RhF3 (rhodium trifluoride) [Fd-3m, no. 227], Br-on-F substitution, 1 in 24
functional: MS-PBEl
remark: doubtful: it includes the strain energy of another functional's geometry
substitution energy: 1.71 eV

NiMgSi [I4/mmm, no. 139], Al-on-Si substitution, 1 in 10
functional: DFT (PBEsol)
DOS within ~0.4 eV of EF: 0.509 states/eV per atom

Rh2CaGeP [I4mm, no. 107], (100) surface plane, 6.0 Å film
functional: r2SCAN+D3(BJ)
WF: 3.96 eV

wurtzite BP [P63mc]
functional: DFT (PBEsol)
formation enthalpy: -0.43 eV/atom
experiment: BP (F-43m): formation enthalpy -115.5 kJ/mol, or -0.5984 eV/atom (298 K, fluorine combustion calorimetry)

AlNbO4 (aluminum niobate) [I41md, no. 109]
functional: r2SCAN+D3(BJ)
mh* (harmonic average over directions): 1.719 m0

GaIn2Zr [P4/mmm, no. 123], neutral In on the Ga site, 32-atom cell
functional: r2SCAN meta-GGA
average outward displacement of the defect's nearest neighbors: 0.042 Å
maximum host-atom displacement Δr_max: 0.088 Å

TiErSi [P4/nmm, no. 129]
functional: r2SCAN meta-GGA
magnetization M: 1.16 μ_B/atom

Pt3Ag5 [R-3m], neutral Pt vacancy, 32-atom cell
functional: HSE06 hybrid DFT
DOS within ~0.4 eV of EF: 0.325 states/eV per atom

SnZnCrSe4 [Imma], Pb substituting for Sn, 1 in 4
functional: PBEsol+DMFT
largest long-lived d-shell local moment in the paramagnetic state: 3.514 μ_B
max. instantaneous d moment: 3.700 μ_B

CoAlSi [P21/m], Cu substituting for Co, 1 in 12
functional: SOGGA11
DOS within ~0.4 eV of EF: 0.461 states/eV per atom

Cu2Ag3 [C2/m]
functional: r2SCAN meta-GGA
cell length a: 4.589 Å
unit-cell parameter b: 14.67 Å
unit-cell edge length c: 2.858 Å
calculated density: 9.953 g/cm³
average nearest-neighbor distance: 2.693 Å
mean nearest-neighbour (NN) distance of copper for a coordination number of 12: 2.766 Å

Pd5La2Si2 [P4/mmm, no. 123], neutral La vacancy defect (12-fold site), 36-atom cell, from the pure elements
functional: r2SCAN meta-GGA
defect formation energy: 4.04 eV